First-principles data

r2SCAN meta-GGA run on Mg2ZnS3 [Cc] (remark: without LO-TO splitting) finished: highest optical phonon frequency at Γ = 356 cm⁻¹
r²SCAN+rVV10 run on AsP₂ [C2/m] (remark: has imaginary modes; without LO-TO splitting) finished: highest optical phonon frequency at Γ = 508 cm⁻¹
r²SCAN+rVV10 run on rubidium calcium europium antimonide Rb₂CaEuSb₂ [P-4m2] (remark: without LO-TO splitting) finished: highest optical phonon frequency at Γ = 174 cm⁻¹
r²SCAN+U run on strontium tin molybdenum oxide Sr₃Sn₂MoO₉ [C2/m] (remark: has imaginary modes; without LO-TO splitting) finished: highest optical phonon frequency at Γ = 831 cm⁻¹
r2SCAN meta-GGA run on O₇SbSm₃ [Cmcm] (remark: without LO-TO splitting) finished: highest optical phonon frequency at Γ = 757 cm⁻¹
r2SCAN meta-GGA run on lithium tantalum niobium oxide Li₄TaNb₃O₁₂ [R3] (remark: without LO-TO splitting) finished: highest optical phonon frequency at Γ = 898 cm⁻¹
r2SCAN meta-GGA run on platinum gallium chromium oxide Pt₂GaCrO₈ [Cmmm] (remark: without LO-TO splitting) finished: highest optical phonon frequency at Γ = 762 cm⁻¹
r2SCAN meta-GGA run on lithium oxide LiO₃ [Imm2] (remark: without LO-TO splitting) finished: highest optical phonon frequency at Γ = 1115 cm⁻¹
r2SCAN meta-GGA run on beryllium oxide BeO [P6₃/m] (remark: without LO-TO splitting) finished: highest optical phonon frequency at Γ = 1067 cm⁻¹; vs observed: BeO (bromellite, P63mc): highest zone-centre phonon = 1097 cm⁻¹ (Raman)
r2SCAN meta-GGA run on strontium lanthanum rhenium nitride SrLaReN₄ [P2₁/m] (remark: has imaginary modes; without LO-TO splitting) finished: highest optical phonon frequency at Γ = 959 cm⁻¹
r²SCAN+rVV10 run on barium palladium telluride BaPdTe [I4₁md] (remark: without LO-TO splitting) finished: highest optical phonon frequency at Γ = 161 cm⁻¹
r2SCAN meta-GGA run on cesium platinum fluoride Cs₂PtF₆ [P-3m1] (remark: without LO-TO splitting) finished: highest optical phonon frequency at Γ = 578 cm⁻¹; vs observed: highest zone-centre phonon = 590.7 cm⁻¹ (low-temperature Raman)